Simulation summary

- Gd<sub>3</sub>Ni<sub>6</sub>Ga<sub>2</sub> [Im-3m]: r2SCAN meta-GGA V/N 15.9 Å3/atom
- Al<sub>2</sub>Si<sub>2</sub>O<sub>7</sub> [C2/c]: r²SCAN+rVV10 V/N 10.4 Å3/atom
- LaRh<sub>2</sub>B<sub>2</sub>C [I4/mmm]: r2SCAN meta-GGA V/N 13.0 Å3/atom
- ZnSnSbP [Cc]: r²SCAN+rVV10 V/N 26.3 Å3/atom
- KGe<sub>3</sub>As<sub>3</sub> [Pnma]: r²SCAN+rVV10 V/N 25.3 Å3/atom
- Rb<sub>2</sub>KAlO<sub>3</sub> [C2/m]: r2SCAN meta-GGA V/N 18.7 Å3/atom
- K<sub>2</sub>NaAlO<sub>3</sub> [Cmme]: r2SCAN meta-GGA V/N 15.2 Å3/atom
- huebnerite manganese tungstate: r²SCAN+U+rVV10 V/N 11.5 Å3/atom [measured: volume = 11.58 Å³/atom (diffraction)]
- Ni<sub>6</sub>(P<sub>3</sub>O<sub>10</sub>)(P<sub>2</sub>O<sub>7</sub>)<sub>2</sub> [P2<sub>1</sub>/m]: r²SCAN+U V/N 11.2 Å3/atom
- SrZnSn<sub>2</sub> [P2<sub>1</sub>/m]: r2SCAN meta-GGA V/N 27.3 Å3/atom
- DyCr<sub>2</sub>Si<sub>2</sub>C [P4/mmm]: r2SCAN meta-GGA V/N 13.8 Å3/atom
- SrCa<sub>3</sub>O<sub>4</sub> [Pm-3m]: r²SCANh V/N 14.7 Å3/atom
- Cs<sub>2</sub>TcCl<sub>6</sub> [Fm-3m]: r2SCAN meta-GGA V/N 30.9 Å3/atom
- NiBi<sub>3</sub> [Pnma]: r²SCAN+rVV10 V/N 26.1 Å3/atom
- PdCr<sub>2</sub>O<sub>6</sub> [Pnnm]: r²SCAN+U V/N 10.3 Å3/atom
- beta-La2WO6 [P212121]: r2SCAN meta-GGA V/N 13.9 Å3/atom [measured: La2WO6 (Pmn21): volume = 15.04 Å³/atom (298 K, diffraction)]